Simulation summary

Calculations on rhombohedral Ce3Rh4 in R-3 with r²SCAN yield a mass density of 10.03 g/cm3, a formation energy with respect to competing phases of 40 meV atom⁻¹, a cohesive energy of 5.56 eV atom⁻¹ and a density of states at the Fermi energy of 0.86 per eV per atom. With r²SCAN, we obtain for LaPt2Si2 in P4/nmm a total magnetic moment per atom of 0.00 Bohr magnetons per atom. Calculations on the (001) orthorhombic Sr2Cr2F10·H2O surface in Cmce with r²SCAN+U yield a surface formation energy of 0.61 J m⁻². With a hybrid's calculation of manganese's light (HSE06 ΔSCF on r²SCAN+U's structure, scaled to measurement), we obtain for MgCdSeS in P3m1 a luminescence energy of divalent manganese of 2.233 eV. Calculations on orthorhombic Mg2Pb in Pnma with r²SCAN yield a mass density of 5.76 g/cm3, a formation energy with respect to competing phases of 66 meV atom⁻¹, a cohesive energy of 2.19 eV atom⁻¹ and a density of states at the Fermi energy of 0.23 per eV per atom. In the lab, Mg2Pb (antifluorite, Fm-3m) shows a density of 5.1 g/cm³. Calculations on monoclinic Cu3Fe2MgO8 in C2/m with r²SCAN+U yield a maximum local moment m_max of 3.85 Bohr magnetons, a μ0M of 0.57 T, an abs((N_↑ − N_↓)/(N_↑ + N_↓)) at EF of 100 % and an energetic preference for ferromagnetism over the lowest-lying alternative ordering of -88 meV per magnetic atom. With BEEF-vdW, on RPBE's structures, we obtain for the (111) orthorhombic B2MoTa surface in Amm2 an E_ads(O) from BEEF-vdW of -1.39 eV. Calculations on Cr substituting for Al in cubic ordered In0.25Al0.75Sb in P-43m with r²SCAN+rVV10, against HSE06's band edges yield a position of the defect's donor level below E_CBM of 1.42 eV, an energy of the defect's acceptor level (E_VBM = 0) of 0.73 eV and a depth ΔE of the deepest defect level from the closer of Ec and Ev of 0.73 eV. With r²SCAN, we obtain for Sc2V4O9 in P-3c1 a total magnetic moment per atom of 0.00 Bohr magnetons per atom. With r²SCAN+rVV10, we obtain for monoclinic Bi2K3 in C2/c a bulk modulus of 15 GPa. Calculations on the (12-34) trigonal Mg5NbRh6 surface in P-3m1 with r²SCAN yield an electron work function of 3.92 eV. Calculations on orthorhombic AgBHg2S4 in Pmn21 with r²SCAN yield a total magnetic moment per atom of 0.00 Bohr magnetons per atom. Calculations on a neutral missing O atom in Ruddlesden–Popper Ba3O7Zr2 with r²SCAN yield a total magnetic moment difference (cell with one vacancy minus perfect cell) of 0.00 Bohr magnetons. With r²SCAN, we obtain for MnCo4Ge6 in I-42m a transport spin polarisation Pt (negative for minority spin) of 4 %, a lowest Drude plasma frequency in any crystal direction of 2.04 eV, a highest Drude plasma frequency along any direction of 3.11 eV, a ρλ of 26.2 10⁻¹⁶ Ω m², a ρλ along the best axis of 21.8 10⁻¹⁶ Ω m² and a resistivity–mean free path product along the least favorable axis of 43.9 10⁻¹⁶ Ω m². With r²SCAN, we obtain for orthorhombic GaO in Imm2 an atomic volume of 15.3 Å³/atom. Calculations on trigonal Fe4NbTi in P-3m1 with GGA-PBEsol yield a mass density of 8.30 g/cm3, a formation energy with respect to competing phases of 3 meV atom⁻¹ and a density of states at the Fermi energy of 1.27 per eV per atom.